DFT results

r2SCAN meta-GGA run on Sr2In2Se5 in #46 finished: volume per atom = 30 Å³/atom
optB88-vdW run on PdSe2 in #14, -3% biaxial strain in the (010) plane finished: volume per atom = 21 Å³/atom [experiment: unstrained PdSe2 (Pbca): volume 21.20 Å³/atom (diffraction)]
DFT (PBEsol) run on Sn2Ge3Se2Te3 in R-3m finished: E_f = -0.2 eV atom⁻¹
r2SCAN meta-GGA run on Ta2VMn3 in P63/mmc (remark: doubtful) finished: E_f = -0.1 eV atom⁻¹
HSE06 hybrid DFT run on PbHgSe2 in #38, at 2 GPa finished: electronic DOS in a window of about ±0.2 eV centered on the Fermi energy = 0.150 states/eV per atom, avg. Fermi velocity vF = 5.878 10⁵ m/s
PET-OMat-S (machine-learned potential) run on TaRh5 in #65, +1% biaxial strain in the (010) plane finished: strain energy = 3.179 meV per atom, mean biaxial stress (tension positive) = 3.397 GPa
SevenNet-0 (machine-learned potential) run on MoIrCo6 in P4/mmm finished: volume per atom = 12 Å³/atom
r2SCAN meta-GGA run on RuCo3Si8 in #65, at 8 GPa finished: first-shell Ru bond distance (max.) = 2.401 Å, relative change in volume ΔV/V0 = -3.700 %
r2SCAN meta-GGA run on ZrB12 in Fm-3m, +2% biaxial strain in the (001) plane finished: volume per atom = 8 Å³/atom [experiment: unstrained ZrB12 (Fm-3m): volume 7.82 Å³/atom (293 K, diffraction)]
PET-OMat-S (machine-learned potential) run on La2Ru2CPb2 in C2/m finished: volume per atom = 23 Å³/atom
r2SCAN meta-GGA run on ZnIn2Se4 in #111 finished: volume per atom = 27 Å³/atom [experiment: ZnIn2Se4 (I-4): volume 26.60 Å³/atom (diffraction)]
DFT (PBEsol) run on ordered Mg0.5Cd0.25Zn0.25S in #156, +1.2% biaxial strain in the (0001) plane finished: volume per atom = 23 Å³/atom
rev-vdW-DF2 run on In6Se5S in #156 (remark: doubtful: the gap is so narrow that the bands may be inverted) finished: electron effective mass m* = 0.06 mₑ
DFT (PBEsol) run on LiZrPt2 in #123 finished: volume per atom = 16 Å³/atom
HSE06 hybrid DFT run on Cu4Zn2SiGeS8 in C2, +1% uniaxial strain along [010] finished: lattice parameter a = 7.522 Å, b-axis length = 10.56 Å, c = 7.529 Å, ρ_calc = 4.120 g cm⁻³, ⟨dNN⟩ = 2.241 Å, minimum first-shell coordination distance d_min of S = 2.148 Å
PET-MAD-S 1.6 (machine-learned potential) run on ordered Cd0.5Hg0.5Se0.75Te0.25 in #156 finished: bulk elastic modulus = 44 GPa
HSE06 hybrid DFT run on Nb2Pd in #129 finished: calculated Eg = 0.0 eV
HSE12s run on Ag2Ni2TeO6 in #12 finished: highest spin moment of any atom = 1.745 μB
r2SCAN meta-GGA run on CsAl5S8 in C2/m finished: electron effective mass m* = 0.60 mₑ
r2SCAN meta-GGA run on CuGeP2 in Fdd2 finished: lattice parameter a = 7.518 Å, b-axis length = 7.526 Å, c = 10.49 Å, ρ_calc = 4.433 g cm⁻³, ⟨dNN⟩ = 2.271 Å
DFT (PBEsol) run on BeCaO2 in #122, +1.5% biaxial strain in the (001) plane, other dimensions held finished: E_onset (α = 10 μm⁻¹) = 5.515 eV, R(589 nm) = 10.96 %, index of refraction at 589 nm = 1.990, extinction coefficient k at 589 nm = 0.000, index of refraction at 193 nm = 2.529, extinction coefficient k at 193 nm = 0.784
PBEsol+DMFT run on ordered Ta0.5Nb0.5MnNi2 in #123 finished: largest long-lived d-shell local moment in the paramagnetic state = 2.157 μB, max. instantaneous d moment = 2.767 μB
DFT (PBEsol) run on ZrIrCuAl in #216 finished: electronic DOS in a window of about ±0.4 eV centered on the Fermi energy = 0.609 states/eV per atom
r2SCAN meta-GGA run on ordered Sc4Pt2CuZn0.5Cd0.5 in #10, -2.4% biaxial strain in the (001) plane finished: first-shell Pt bond distance (max.) = 3.353 Å, out-of-plane strain ε⊥ for the (001) orientation = 2.558 %
DFT-LDA run on Cd3MnTe4 in #160, spins alternating (0001) planes (remark: doubtful: it includes the strain energy of another functional's geometry) finished: energy relative to the FM-initialized state = -1.27 meV per Mn atom
CHGNet 0.3.0 (machine-learned potential) run on Al2Te3 in #44, on the lattice of Ga2Te3 finished: Voigt–Reuss–Hill shear modulus = 6.42 GPa, Hill Young's modulus EH = 17.44 GPa, Poisson's ratio (Hill) = 0.357, longitudinal wave speed cL in a polycrystal = 2.514 km/s, transverse elastic wave velocity in the polycrystal = 1.184 km/s, Debye temperature from elastic constants = 125.4 K
PET-OMat-S (machine-learned potential) run on Cs2RbRuF6 in #87 finished: bulk elastic modulus = 33 GPa
DFT (PBEsol) run on Mn3CoNi4 in #123, +3% biaxial strain in the (001) plane (remark: doubtful) finished: strain energy = 14.06 meV per atom
r2SCAN meta-GGA run on ScZnGaO4 in #160, +1.2% biaxial strain in the (0001) plane finished: out-of-plane strain ε⊥ for the (0001) orientation = -1.098 %
optPBE-vdW run on Pd2CuSn4 in #12 finished: E_f = -0.2 eV atom⁻¹
SevenNet-0 (machine-learned potential) run on Ni2Fe2Co3 in #160 finished: E_f = 0.0 eV atom⁻¹
AM05 run on HfTi3C3Si in #160, +1% uniaxial strain along [0001] finished: calculated Eg = 0.0 eV